* Ti2Pt2SiGe (space group P-4m2), 2 + 2 superlattice: MACE-MPA-0 (machine-learned potential) cell volume per atom 17.5 Å^3/atom
* ordered AgIn0.5Ga0.5Se2 (space group P2221), superlattice, 2/2 stacking: PBEsol ΔH_f -0.39 eV per atom
* FeB (iron monoboride) (space group Pnma): revPBE density of states N(E) averaged over approximately E_F ± 0.4 eV 0.751 states/eV per atom, electron spin polarization in an energy window around E_F -61.71 %, maximum atom-resolved spin moment 1.242 Bohr magnetons [measured: ordered moment 1.1 μB (for Fe, 4 K, magnetisation)]
* TmFe2SiGe (space group I4mm), 1 + 1 superlattice: PBE electron spin polarization in an energy window around E_F -74.41 %, maximum atom-resolved spin moment 1.397 Bohr magnetons
* GaP (gallium phosphide) (space group R-3m): GFN1-xTB (tight binding) cell volume per atom 23.5 Å^3/atom [measured: GaP (F-43m): volume 20.24 Å³/atom (diffraction)]
* SnSSe, sheet, two layers, turned 180°, Se over Sn: PBE+D3(BJ) cell length a 3.742 angstrom, mean nearest-neighbour distance 2.639 angstrom, height difference Δz between the highest and lowest atoms 9.066 angstrom, distance between the centres of the two layers 5.988 angstrom
* NiC (space group Cmcm): PBE density of states N(E) averaged over approximately E_F ± 0.4 eV 0.541 states/eV per atom
* ordered GaSe0.5S0.5, 2D sheet, 180°-twisted bilayer with S in the hollow position: PBE+D3(BJ) cell length a 3.682 angstrom, mean nearest-neighbour distance 2.410 angstrom, height difference Δz between the highest and lowest atoms 12.51 angstrom, distance between the centres of the two layers 7.787 angstrom
* TiSeTe, sheet, two layers, parallel, Se over Te: LDA computed electronic band gap 0.00 eV
* InGaSb2 (space group P3m1), 3 + 3 superlattice: PET-MAD-S 1.6 (machine-learned potential) cell volume per atom 32.0 Å^3/atom
* Ga1 In1 N3 Sc1 (space group Pm), superlattice, 1/1 stacking: PBE (remark: doubtful) hole eff. mass (directional harmonic avg.) 0.743 m_0
* Si4 Ta1 Ti1 (space group F222): PBE ΔH_f -0.52 eV per atom
* wurtzite indium phosphide: LDA electron band mass 0.05 m_0 [measured: InP (P63mc): electron mass 0.078 m_e (nanostructure, along c, magneto-photoluminescence up to 29 T)]
* ordered In0.25Al0.75As0.5P0.5 (space group Pmm2), superlattice, 2/2 stacking: PBEsol cell volume per atom 22.8 Å^3/atom
* Cl1 Cr1 P1, 2D sheet, bilayer, one layer rotated by 180°, P directly above P: vdW-DF-C09 (remark: doubtful) conduction band minimum below the vacuum level 6.30 eV
* SnSb (tin antimonide) (space group P6/mmm), superlattice, 4/4 stacking: TPSS density of states N(E) averaged over approximately E_F ± 0.4 eV 0.538 states/eV per atom
* ZnCdSeTe (space group Pmm2), 1 + 1 superlattice: PBEsol cell volume per atom 27.8 Å^3/atom
* Co2 Fe1 Mn1 Ni2 (space group P4mm), superlattice, 1/1 stacking: PBEsol (remark: doubtful) density of states N(E) averaged over approximately E_F ± 0.4 eV 1.346 states/eV per atom, electron spin polarization in an energy window around E_F -24.93 %, maximum atom-resolved spin moment 2.463 Bohr magnetons
* Ge2N2O (space group Cmc21): PET-OMat-S (machine-learned potential) cell volume per atom 14.2 Å^3/atom [measured: volume 13.68 Å³/atom (diffraction)]
* Mg1 Pb1 Se2 (space group P63mc): PBE hole eff. mass (directional harmonic avg.) 0.556 m_0
* Al2Ga2N2PAs (space group Pm), 1 + 1 superlattice: PW91 density of states N(E) averaged over approximately E_F ± 0.4 eV 0.104 states/eV per atom
* Ca4AsPO (space group P4/mmm), 2 + 2 superlattice: MACE-MPA-0 (machine-learned potential) cell volume per atom 22.8 Å^3/atom
* As2 Co1 Mn1 P2 (space group P2/m), superlattice, 1/1 stacking: LDA (VWN) magnetization M 0.12 μ_B/atom
* MoSeTe, sheet, two layers, parallel, Te over Mo: PBE+D3(BJ) (remark: doubtful) conduction band minimum below the vacuum level 4.75 eV
* C3 Hf1 Si2 (space group P63mc): PET-OMAD-S+D3(BJ) (machine-learned potential) ΔH_f -0.07 eV per atom
* Co1 Ni1 Si4 (space group R-3m): MS2 density of states N(E) averaged over approximately E_F ± 0.4 eV 0.175 states/eV per atom
* ZrCl (zirconium monochloride), 2D sheet: LDA work function 4.06 eV
* Ge4 Pb1 Si2 Sn1 (space group P3m1), superlattice, 1/1 stacking: GFN1-xTB (tight binding) isotropic shear modulus μ (Hill approximation) 15.25 GPa, isotropic Young's modulus in the Voigt–Reuss–Hill (VRH) scheme 42.18 GPa, C11 74.26 GPa, C12 54.84 GPa, C13 44.01 GPa, C33 107.0 GPa
* Co1 Ge1 Ni1 Si1 (space group P21/m), superlattice, 1/1 stacking: MACE-MPA-0 (machine-learned potential) ΔH_f -0.39 eV per atom
* ordered InSe0.5S0.5, 2D sheet, 2L, parallel, top-layer S over bottom-layer Se: BLYP+D3(BJ) binding energy per unit area between the two layers 0.356 J/m^2
* S1 Se1 W1, 2D sheet: PBE+D3(BJ) (remark: doubtful) E_vac − E_VBM 5.77 eV
* Hf1 Pd1 Ti1 Zn1 (space group P4/mmm), superlattice, 4/4 stacking: PBEsol computed electronic band gap 0.00 eV